Benchmark for Mg(SCN)2·4H2O (P21/c)

### Volume
| source | value | notes |
|---|---|---|
| r2SCAN+D3(BJ) | 12.01 Å³/atom | calculated |
| r2SCAN+rVV10 | 11.94 Å³/atom | calculated |
| rVV10 | 12.19 Å³/atom | calculated |
| HSE06+D3 | 12.36 Å³/atom | calculated |
| SevenNet-l3i5+D3(BJ) (machine-learned potential) | 12 Å³/atom | calculated |
| measured | 12.83 Å³/atom | diffraction |